When PbSi$_3$ (space group P-3m1) is calculated with DFT-PBE, the average volume per atom is 25 Å^3/atom.

We ran Tersoff (force field) on 21R-silicon carbide (under uniaxial strain of +1.5% in the [1-100] direction) and found that its average volume per atom is 10 Å^3/atom. Measurements on unstrained SiC (P3m1) find a volume of 10.34 Å³/atom (diffraction).

When Sb₂SSeTe (space group R3m, No. 160) (-0.75% isotropic strain within the (0001) plane) is calculated with PBE+D3(BJ) (remark: without LO-TO splitting), the highest Γ-point phonon frequency is 215 1/cm.

We ran SCAN on Hf$_4$CP$_4$ (space group I4/mmm) (remark: doubtful: it includes the strain energy of another functional's geometry) and found that its ΔH$_f$ is -0.6 eV atom⁻¹.

We ran SevenNet-l3i5 (machine-learned potential) on pyrite-type platinum diantimonide and found that its average volume per atom is 23 Å^3/atom. Measurements on it find a volume of 22.28 Å³/atom (diffraction).

When LiMgPdHg (space group F-43m) is calculated with optB86b-vdW, the average volume per atom is 17 Å^3/atom.

We ran SevenNet-0 (machine-learned potential) on SmYO$_2$F$_2$ (space group R3m) (remark: without LO-TO splitting) and found that its highest Γ-point phonon frequency is 444 1/cm.

We ran r2SCAN+rVV10 on Cd2SnSiN4 (space group Pc) (+1.5% shear strain between [010] and [001]) and found that its CBM effective mass is 0.15 m₀.

When In$_2$GaAlS$_6$ (space group P-6m2) is calculated with DFT-PBEsol, the average volume per atom is 21 Å^3/atom.

When AuO$_2$F$_6$ (space group P-1) ((001) plane strained biaxially by +1.5%) is calculated with r2SCAN+D3(BJ), the lattice parameter a is 4.791 Å, the b lattice parameter is 5.038 Å, the lattice parameter c is 5.009 Å, the mass density is 4.978 g/cm^3, the avg. NN distance r$_{NN}$ is 1.751 Å and the shortest F–X distance (X in the first shell) is 1.918 Å. When AuO2F6 (P-1) is measured, a = 4.933, b = 4.973, c = 5.006 Å (diffraction, on the paper's own axes).

We ran DFT-PBE on Ba$_2$ZrPbO$_6$ (space group Fm-3m) ((001) plane strained biaxially by -2%) and found that its mass density is 7.284 g/cm^3, its avg. NN distance r$_{NN}$ is 2.260 Å, its shortest O–X distance (X in the first shell) is 2.060 Å, its maximum first-shell O–neighbour separation r$_{max}$ is 2.221 Å and its strain component in the direction normal to (001) is 1.347 %.

When L21 MnCo$_2$Si (lattice fixed to that of MnCo$_2$Ge) is calculated with PW91, the D(E) averaged from about 0.2 eV below to about 0.2 eV above E$_F$ is 0.312 states/eV per atom, the average electron speed at the Fermi level is 5.111 10⁵ m/s, the spin polarization P close to the Fermi level is 99.38 % and the maximum local spin moment is 3.114 μ_B. In the lab, unstrained MnCo2Si (Heusler, Fm-3m) shows an ordered moment of 3.57 μB (for Mn).

We ran DFT-PBE on LiHTa2O6 (space group R3) and found that its calculated E$_g$ (direct) is 3.689 eV.

We ran PBE+D3(BJ) on ScB5N6 (space group R32) (at 1.5 GPa) and found that its calculated bandgap energy is 2.3 eV.

When TiO$_2$ (titanium dioxide) (space group P3$_1$21) is calculated with DFT (LDA) (remark: doubtful: it includes the strain energy of another functional's geometry), the ΔH$_f$ is -3.2 eV atom⁻¹. When TiO2 (rutile, P42/mnm) is measured, the formation enthalpy is -945 kJ/mol (298 K).

When Sr$_2$TiFeO$_6$ (space group Fm-3m) (lattice fixed to that of Sr$_2$HfFeO$_6$) is calculated with DFT (r2SCAN) (remark: doubtful), the avg. NN distance r$_{NN}$ is 2.118 Å and the ⟨d$_{NN}$⟩ (Ti site, 6-fold coordination) is 1.970 Å.

We ran DFT-PBE on Ag$_2$Hg (space group P6/mmm) (lattice fixed to that of Ag$_2$Bi) and found that its avg. NN distance r$_{NN}$ is 2.978 Å and its ⟨d$_{NN}$⟩ (Hg site, 14-fold coordination) is 3.271 Å.

When Cd$_2$ZnSeTe$_2$ (space group Imm2) ((100) plane strained biaxially by +1%) is calculated with DFT-PBE, the CBM effective mass is 0.05 m₀.

When L10 NiFe (under an applied pressure of 1.5 GPa) is calculated with MACE-MPA-0 (machine-learned potential), the lowest optical phonon frequency at Γ (imaginary shown as negative) is 170.5 1/cm.

When tetragonal lead titanate (space group P4mm) is calculated with DFT (LDA), the average volume per atom is 12 Å^3/atom. As measured, PbTiO3 (P4mm) has a volume of 12.62 Å³/atom (298 K, diffraction).

We ran DFT-PBE on RbSrLaMoO$_6$ (space group F-43m) and found that its average volume per atom is 16 Å^3/atom.

When Ga$_3$Al$_3$NAs$_5$ (space group Pmm2) ((001) plane strained biaxially by -1.6%) is calculated with DFT-PBE, the direction-averaged hole mass m$_h$ (harmonic mean) is 0.138 m₀, the strain energy per atom is 4.176 meV atom⁻¹ and the mean in-plane stress (negative in compression) is -1.992 GPa.

We ran DFT-PBEsol on umangite (Cu$_3$Se$_2$) (+2.25% equibiaxial strain in (001), other strain components zero) (remark: doubtful) and found that its strain energy per atom is 8.354 meV atom⁻¹.

When Ru$_3$Sb (space group Pmmn) is calculated with DFT-PBEsol, the ΔH$_f$ is 0.2 eV atom⁻¹.